We ran MN12-SX on Fr2AsP2 (Fmmm) and found that its theoretical bandgap energy is 0.59 eV. We ran PET-OMat-S (machine-learned potential) on Li₃CeBi₂ (P3̄m1) (biaxially strained by +1.5% in the (101̄0) plane, cell otherwise fixed) and found that its elastic strain energy is 2.908 meV/atom and its mean in-plane normal stress in the tension-positive convention is 1.236 GPa. We ran DD-RSH-CAM on HfSe2 (Pbca) and found that its theoretical minimum direct band gap is 1.522 eV. In experiments on HfSe2 (1T, P-3m1), the smallest direct gap is 2.02 eV (reflectivity). When MgTiZnGa (Pmmm, No. 47) is calculated with r²SCAN+SOC, the cell volume per atom is 16.0 Å³/atom. When stannite-type silver zinc tin sulfide (+1.5% biaxial strain parallel to (001)) is calculated with CAM-B3LYP (remark: without LO-TO splitting), the maximum zone-center phonon frequency (no LO-TO splitting) is 342 cm-1. We ran PBEsol on ε-Au$_3$In (+0.75% biaxial strain parallel to (001)) and found that its minimum optical phonon frequency ω$_{min}$ at the Γ point (imaginary modes negative) is 47.61 cm-1. When potassium hexafluoroniobate (Fm$\bar{3}$m, No. 225) is calculated with N12, the minimum optical phonon frequency ω$_{min}$ at the Γ point (imaginary modes negative) is 31.50 cm-1. We ran LDA on Cd2SPo (I-42d) and found that its bulk elastic modulus is 58 GPa. When SrMgC$_2$O$_6$ (R$\bar{3}$, No. 148) (+2% biaxial (0001) strain at constant perpendicular cell length) is calculated with PBEsol, the static dielectric constant is 9.5. When MgThI$_6$ (P$\bar{3}$1m, No. 162) is calculated with rVV10 (remark: doubtful), the m$_e$* is 1.07 m₀. We ran HSE06 on CdTiSeO$_6$ (P312, No. 149) (fixed CdTiTeO$_6$ cell) and found that its theoretical bandgap energy is 2.89 eV. When SrRuIrO6 (P312) is calculated with HSE06 (remark: doubtful), the magnetization M is 0.11 μ_B/atom. We ran r2SCAN on delafossite silver aluminate (R$\bar{3}$m, No. 166) (at p = 1.5 GPa) (remark: without LO-TO splitting) and found that its maximum zone-center phonon frequency (no LO-TO splitting) is 720 cm-1. Experimentally, AgAlO2 (3-layer polytype, R-3m) at ambient pressure has a highest zone-centre phonon of 711 cm⁻¹ (powder, Raman). We ran PBEsol+DMFT on NiAs2 (C2/c) and found that its theoretical bandgap energy is 0.29 eV. Experimentally, NiAs2 (β, rammelsbergite, marcasite type, Pnnm) has a band gap of 0.05 eV (ceramic, approximate thermal gap from 400-500 K data, sintered sample, resistivity versus temperature). When BeCdSe2 (P-4m2) (-0.5% biaxial strain in the (001) plane) is calculated with r²SCAN+D3(BJ), the elastic strain energy is 0.305 meV/atom and the mean in-plane normal stress in the tension-positive convention is -0.411 GPa. We ran MACE-MPA-0 (machine-learned potential) on YPt$_3$P (I4mm, No. 107) (remark: without LO-TO splitting) and found that its maximum zone-center phonon frequency (no LO-TO splitting) is 427 cm-1. When CdZn$_5$S$_3$Te$_3$ (P3m1, No. 156) is calculated with PET-OMAD-S (machine-learned potential), the cell volume per atom is 24.4 Å³/atom. When HgCu$_2$Bi (Pmmn, No. 59) is calculated with r2SCAN, the ΔH$_f$ is 0.16 eV per atom. We ran PET-OMAD-S (machine-learned potential) on Cs$_4$Bi$_3$SbN$_4$ (Cm, No. 8) and found that its S-wave velocity of the polycrystalline material is 1.125 km s⁻¹ and its elastic-constant Debye temperature T$_D$ is 110.9 K. We ran r2SCAN on LiMgPtP (F-43m) and found that its ΔH$_f$ is -0.61 eV per atom. We ran r²SCAN+rVV10 on NiCo (Fddd, No. 70) and found that its magnetization M is 1.27 μ_B/atom. Experiment gives NiCo (alloy, Fm-3m) a saturation moment per atom of 1.235 μB (magnetic induction). We ran HSE06 on ZnO (F-43m) (+1.6% biaxial strain in the (110) plane, other dimensions held) and found that its theoretical minimum direct band gap is 2.119 eV. In experiments on unstrained ZnO (zinc blende, F-43m), the band gap is 3.27 eV. When CdHg2SeTe2 (I-4m2) is calculated with PBEsol+SOC, the theoretical bandgap energy is 0.00 eV. We ran LDA on LiBaAlBi$_2$ (I$\bar{4}$m2, No. 119) and found that its ΔH$_f$ is -0.62 eV per atom. When Rb4SSe (R-3m) is calculated with PET-OMAD-S (machine-learned potential), the bulk elastic modulus is 16 GPa. When In4Se3S (R3m) (+1% uniaxial strain along [11-20]) is calculated with r²SCAN+D3(BJ)-ATM, the elastic strain energy is 0.545 meV/atom and the axial stress under uniaxial loading (tensile positive) is 0.598 GPa. When V$_4$SnN$_2$O (P$\bar{6}$m2, No. 187) is calculated with HSE12s, the mean density of states in a window of roughly ±0.2 eV centred on E$_F$ is 0.569 states/eV per atom. When Ca$_4$Po$_3$Te (Pm$\bar{3}$m, No. 221) (+1.2% biaxial strain parallel to (001)) is calculated with PBEsol, the minimum optical phonon frequency ω$_{min}$ at the Γ point (imaginary modes negative) is 38.55 cm-1. We ran WC on LaSc$_2$NSe$_2$ (P$\bar{3}$m1, No. 164) and found that its cell volume per atom is 18.5 Å³/atom. When Cu$_4$Zn$_2$Si$_2$Se$_5$S$_3$ (P1, No. 1) is calculated with evGW0@r²SCAN, the theoretical bandgap energy is 1.85 eV. We ran optB88-vdW on Ga$_5$P$_3$Sb$_2$ (R3m, No. 160) and found that its cell volume per atom is 24.7 Å³/atom. When YHfTaO6 (P42nm) is calculated with r2SCAN, the m$_e$* is 1.74 m₀.